Computed values

With SevenNet-l3i5 (machine-learned potential), we obtain for NiPdGe in P-62m a Voigt–Reuss–Hill shear modulus of 31.83 GPa, a modulus of elasticity (Hill average) of 89.34 GPa, an elastic stiffness c11 of 186.0 GPa, an elastic stiffness c12 of 122.9 GPa, an elastic stiffness c13 of 147.4 GPa and an elastic stiffness c33 of 185.2 GPa.
Calculations on K2GaBO4 in F-43m (at 5 GPa) with r2SCAN meta-GGA yield a volume of 13 Å^3/atom.
As measured, unstrained GaP (cubic, F-43m) has a band gap of 2.26 eV (300 K). Calculations on GaP (gallium monophosphide) in R-3m (-1% biaxial strain in the (11-20) plane) with HSE06 hybrid DFT yield a theoretical electronic band gap of 1.4 eV.
Calculations on LiCoMnF6 in P321 with r2SCAN meta-GGA yield a net magnetic moment μ of 0.1 μ_B/atom.
Experiment gives VN (Fm-3m) a shear modulus of 142 GPa (NaCl type) and a Young's modulus of 357 GPa (NaCl type). Experiment gives VN (Fm-3m) a C11 of 533 GPa (film, line-focus acoustic microscopy). Experiment gives VN (cubic, Fm-3m) a C12 of 142 GPa (epitaxial single-crystal film on MgO(001), 2.6 um thick, SAW velocity directional variation). With DFT (PBEsol), we obtain for rock-salt VN in Fm-3m a density of states within about 0.2 eV of the Fermi energy of 0.824 states/eV per atom, an average Fermi velocity of 4.503 10⁵ m/s, a Voigt–Reuss–Hill shear modulus of 172.8 GPa, a modulus of elasticity (Hill average) of 444.1 GPa, an elastic stiffness c11 of 693.1 GPa and an elastic stiffness c12 of 170.5 GPa.
With MACE-MPA-0 (machine-learned potential), we obtain for ErVO4 in I-4m2 a softest optical mode frequency at q = 0 (negative if unstable) of -400.1 1/cm.
With DFT (PBEsol), we obtain for RbLi2CuS2 in P-6m2 (remark: doubtful) a density of states within about 0.2 eV of the Fermi energy of 0.042 states/eV per atom.
Calculations on V2OTeI2 in P4mm with rev-vdW-DF2 yield a volume of 22 Å^3/atom.
With DFT (PBE), we obtain for NaEuZn2 in P4/mmm (at 2 GPa) a volume strain εV of -7.316 %.
Calculations on CuPt in Pm-3m with EAM (force field) yield a volume of 12 Å^3/atom.
Calculations on W3VS5Se3 in P3m1 with PBE+D3(BJ) yield a net magnetic moment μ of 0.1 μ_B/atom.
Calculations on ScAlGa6O12 in P1 (+1.5% biaxial strain in the (001) plane, other dimensions held) with HSE06 hybrid DFT yield a theoretical electronic band gap of 4.0 eV.
With SCAN, we obtain for Ga2NP in P3m1 (remark: doubtful: it includes the strain energy of another functional's geometry) a ΔEf of -0.2 eV/atom.
With HSE06@PBE, we obtain for Al3P2As in P3m1 (-1.6% biaxial strain in the (0001) plane) a theoretical Eg (direct) of 3.208 eV.
In the lab, TiS2 (P-3m1) shows a volume of 18.96 Å³/atom (diffraction). Calculations on TiS2 (titanium disulphide) in P-3m1 with PBE+D3(BJ) yield a volume of 18 Å^3/atom.
With DFT (PBEsol), we obtain for CoPt2Ni in Cm (-1.5% uniaxial strain along [100]) a density of states within about 0.2 eV of the Fermi energy of 1.165 states/eV per atom, an average Fermi velocity of 2.858 10⁵ m/s, a near-EF spin polarization of -54.99 %, a largest single-site spin moment (m_max) of 1.871 μB, an E_strained − E_unstrained of 2.862 meV per atom and a uniaxial stress (tension positive) of -4.643 GPa.
With r2SCAN+rVV10, we obtain for WMo3S4Se4 in P3m1 a hole effective mass mh* harmonically averaged over directions of 0.943 m₀.
With MACE-MPA-0 (machine-learned potential), we obtain for Hf2PtZn in P4mm a Voigt–Reuss–Hill shear modulus of 51.21 GPa, a modulus of elasticity (Hill average) of 136.8 GPa, an elastic stiffness c11 of 189.0 GPa, an elastic stiffness c12 of 116.2 GPa, an elastic stiffness c13 of 118.9 GPa and an elastic stiffness c33 of 162.2 GPa.
With PBE+D3(BJ), we obtain for HfSnS4 in P3m1 (-1% biaxial strain in the (0001) plane) (remark: doubtful) a hole effective mass mh* harmonically averaged over directions of 0.398 m₀.
Measurements on unstrained SiC (4H, P63mc) find a band gap of 3.26 eV (below 5 K). Calculations on 4H-carborundum (-1.5% biaxial strain in the (10-10) plane, other dimensions held) with HSE06@PBE yield a theoretical electronic band gap of 3.2 eV.
With DFT (PBEsol), we obtain for Ga5AlAs6 in P3m1 a theoretical electronic band gap of 0.6 eV.
Calculations on tetragonal calcium titanium trioxide in I4/mcm (-2% biaxial strain in the (001) plane) with PET-MAD-S 1.6 (machine-learned potential) yield an E_strained − E_unstrained of 9.466 meV per atom and an average in-plane stress (tensile positive) of -7.012 GPa.
With PBE+D4, we obtain for BiSb in F-43m a ΔEf of 0.4 eV/atom.
With DFT (PBEsol), we obtain for Si5CGe4 in R3m (+1% biaxial strain in the (0001) plane) a cell parameter a of 3.802 Å, a unit-cell parameter c of 46.20 Å, a crystal density of 3.814 g/cm^3, a mean nearest-neighbour distance of 2.254 Å, a smallest first-neighbour distance of germanium of 2.352 Å and a longest Ge–X distance (X = first-shell neighbor) of 2.391 Å.
Calculations on Fe7Co4Ni3 in P4/mmm (-2.25% uniaxial strain along [001]) with DFT (PBE) yield a net magnetic moment μ of 2.0 μ_B/atom.
Calculations on Al2MnNi in P4/mmm (-1.5% biaxial strain in the (100) plane) with DFT (PBE) yield a unit-cell parameter c of 6.322 Å, a crystal density of 5.622 g/cm^3, a mean nearest-neighbour distance of 2.510 Å, a smallest first-neighbour distance of manganese of 2.579 Å, a longest Mn–X distance (X = first-shell neighbor) of 2.838 Å and a strain perpendicular to the (100) plane of 1.296 %.
With DFT-LDA, we obtain for Ga2AlP3 in P3m1 a static dielectric constant κ of 12.
With PET-MAD-S 1.6+D3(BJ) (machine-learned potential), we obtain for Be3CS in P3m1 (-1.2% biaxial strain in the (0001) plane) (remark: doubtful: it relaxed to a cell whose proportions differ from the given one's by over 8%) a volume of 11 Å^3/atom.
Calculations on NaLaZr2O6 in P4/mmm (at 8 GPa) with DFT-LDA yield a theoretical Eg (direct) of 3.272 eV.
With optB86b-vdW, we obtain for Sc3Co2Ge3 in Cmcm a theoretical electronic band gap of 0.0 eV.
With optB86b-vdW, we obtain for Ti3CrN4 in C2/m (remark: doubtful: it includes the strain energy of another functional's geometry) a ΔEf of -1.6 eV/atom.
Calculations on InTe (indium(II) telluride) in Fm-3m (at 2 GPa) with PBE+D3(BJ) (remark: without LO-TO splitting) yield a highest-frequency Γ mode without LO–TO splitting of 102 1/cm.